First-principles data

Formula, Space group, Case, Theory, Remark, Atomic volume [A^3/atom], lab value
NiAs-type barium oxide, -, +0.5% equibiaxial strain in (0001), rigid-ion Morse (force field), -, 21.0, -
AlMnPt2, Fm-3m, -, PET-OMat-S (machine-learned potential), -, 14.8, -
CrO8Ru2Ti, P2/m, -, GGA-PBEsol, doubtful, 10.0, -
SbSe3Y, Immm, -, GGA-PBE, -, 27.5, -
BeS3SeZn3, R3m, -, GGA-PBEsol, -, 18.7, -
AgO2Y, P-6m2, starting from the P-6m2 structure, WC, -, 15.7, -
Ge11Si, Cm, -, GGA-PBEsol, -, 22.7, -
ordered Sc0.875In0.125N, C2/m, +1% equibiaxial strain in (010), GGA-PBE, -, 11.9, -
AlAs2In2P, Cm, uniaxially strained by -0.8% along [010], PET-MAD-S 1.6 (machine-learned potential), -, 25.4, -
AuCs2O6Pt, Fm-3m, -, PET-OMat-S (machine-learned potential), -, 15.8, -
AlCr2CuSe6, R3, -, GGA-PBEsol, -, 19.0, -
cuprite copper(I) oxide, -, -, revPBE, -, 13.6, volume 12.97 Å³/atom (diffraction)
SrMn2P4, Fddd, -, GGA-PBE, -, 17.3, -
Hg3STe2, I4/mmm, pressure: 3 GPa, SevenNet-l3i5 (machine-learned potential), -, 25.7, -
ordered Al0.5Ga0.5P, P-4m2, ordered P-4m2 structure with 22% unlike-atom pairs, GGA-PBE, -, 21.1, -
gallium nitride (GaN), P6_3/mmc, -, rev-vdW-DF2, -, 11.7, GaN (P63mc): volume 11.52 Å³/atom (diffraction)
O4TaTi, Cmmm, -0.5% equibiaxial strain in (100), GGA-PBEsol, -, 11.0, -
Al6NbW2, C222, -, MACE-MPA-0 (machine-learned potential), -, 15.7, -
CN2Ti3, P-3m1, -, CHGNet 0.3.0 (machine-learned potential), -, 9.8, -
Fe2O6SrZr, P4/mmm, pressure: 6 GPa, SevenNet-0 (machine-learned potential), -, 11.2, -
TiNiSi, F-43m, -, GGA-PBEsol, -, 14.0, TiNiSi (Pnma): volume 13.19 Å³/atom (diffraction)
Sr2MgMoO6, Fm-3m, at 7.5 GPa, PET-MAD-S 1.6+D3(BJ) (machine-learned potential), -, 11.6, Sr2MgMoO6 (P-1) at ambient pressure: volume 12.27 Å³/atom (diffraction)
C14 Laves phase TiFe2, P63/mmc, -, GGA-PBEsol, -, 12.0, volume 12.89 Å³/atom (diffraction)
CuGeMg2O4, Cm, -, rev-vdW-DF2, -, 10.4, -
MgCdSnGeO6, R3, -, SevenNet-0 (machine-learned potential), -, 11.4, -
K2NbO6Sb, P4/mmm, pressure: 15 GPa, GGA-PBEsol, -, 11.7, -
Cu3O4Sn, P2/m, pressure: 1.5 GPa, PET-OMat-S (machine-learned potential), -, 12.6, -
YRe2SiC, Cmcm, +2% biaxial strain in the (001) plane, GGA-PBE, -, 16.0, -
silica (SiO2), C2, -, MACE-MPA-0 (machine-learned potential), -, 17.5, SiO2 (P3121): volume 12.58 Å³/atom (diffraction)
CdZn6Se2Te5, R3m, -, Stillinger-Weber (force field), -, 27.4, -
ZrTiPd2Sn2, P-4m2, at 2 GPa, PET-MAD-S 1.6 (machine-learned potential), -, 20.2, -
ordered Ge2.5Si0.5N4, I-4, -, PET-OMat-S (machine-learned potential), -, 11.3, -